Simulation summary

[HSE06] K2NiPbN6O12 (Fm-3): lattice constant a = 10.68 Å [observed: a = 10.57 Å (J2_1 or related cubic structure)]
[r2SCAN] Ti2AlC MAX phase, Sb_{Ti}, 1 in 16: lattice constant a = 3.065 Å, lattice constant c = 13.77 Å, mean distance from the doped site to its 3 nearest neighbours = 2.361 Å, change in volume per atom = 0.863 %
[HSE06] orthorhombic MgGeN2 (Pna21), P substituting for N (site 2 of 2), 1 in 16: lattice constant a = 5.602 Å, lattice constant b = 6.677 Å, lattice constant c = 5.221 Å, mean distance from the doped site to its 4 nearest neighbours = 2.306 Å, change in volume per atom = 4.341 %
[r2SCAN] Hf3Ti2S4Se6, vanadium substitutional on titanium (next to 1 S and 5 Se) in a sheet, 1 in 4: lattice constant a = 3.627 Å, lattice constant b = 15.84 Å, height between the outermost atoms = 3.218 Å, mean distance from the doped site to its 6 nearest neighbours = 2.542 Å, change in area per atom = -0.772 %
[PBEsol] Au3In3Sb (R-3), Sn substituting for In, 1 in 12: lattice constant a = 8.266 Å, lattice constant c = 17.05 Å, mean distance from the doped site to its 5 nearest neighbours = 2.879 Å, change in volume per atom = 0.225 %
[r2SCAN] CuRh2Sn2 (Pmma): lattice constant a = 5.500 Å, lattice constant b = 4.148 Å, lattice constant c = 7.517 Å
[r2SCAN] Mn2Fe4Co (R3m): lattice constant a = 2.636 Å, lattice constant c = 44.12 Å, density = 7.359 g/cm³, mean distance to the nearest neighbour = 2.557 Å, shortest distance between two atoms = 2.466 Å
[PBEsol] LiMnAs (P4/nmm): lattice constant a = 4.070 Å, lattice constant c = 6.039 Å [observed: a = 4.255, c = 6.164 Å (tetragonal, 293 K, powder XRD)]